Simulation summary

[r2SCAN+rVV10] Mo3Se4 in R-3: bulk modulus B0 = 40 GPa
[r²SCAN] NdMn4Si2 in P42/mnm: heat of formation = -0.5 eV/atom
[r²SCAN] Rb24La7YSb16O48 in P-3m1: heat of formation = -2.1 eV/atom
[r²SCAN] hcp Dy, spin-restricted: cell volume per atom = 32 Å³/atom [observed: Dy (P63/mmc): volume 31.53 Å³/atom (49 K, diffraction)]
[r2SCAN+U] Nd8NiCr7O24 in P-1 (remark: 4f moments left out): net magnetization = 0.1 μB per atom
[r2SCAN+rVV10] Ge5Se6 in C2/m: calculated bandgap energy = 0.0 eV
[r2SCAN+rVV10] Dy3Se2 in R-3m, (01-18) surface: work function φ = 2.9 eV
[r2SCAN+rVV10] ordered K0.5Na0.5S in P-62m: net magnetization = 0.0 μB per atom
[r²SCAN] Ca4Ru6O19 in I23: calculated bandgap energy = 0.6 eV
[r²SCAN] (210)-oriented HfNiGe surface in Pnma, spin-restricted: surface formation energy = 1.9 J/m2
[derived from HSE06 and from a hydrogen-like model (on r2SCAN's band mass)] MgHfN2 in I41/amd, Li on Mg's site: energy distance of the dopant acceptor level from the valence or conduction band edge, whichever is closer = 0.00 eV
[the study of a defect (r2SCAN, against HSE06's band edges)] B4C in Cm, Ag interstitial (Ag(i)): formation energy of the defect with the Fermi level at mid-gap, under growth conditions that favour it = 7.70 eV, midgap interstitial formation energy E_form relative to the elemental phase = 7.70 eV
[r²SCAN] Ge3Te2Se in P-3m1: r2SCAN-calculated ε_inf = 76.93
[a fit to the RPA's screening (on r2SCAN's bands)] Cd3Zn8SnTe12 in P1: screening parameter = 1.15 Å⁻¹
[HSE] Zn2Ge2AsP3 in C2: calculated bandgap energy = 1.8 eV
[G₀W₀@r2SCAN, before the exciton] In5As3S3 in Cm: calculated fundamental gap from G0W0 without electron–hole interaction = 1.57 eV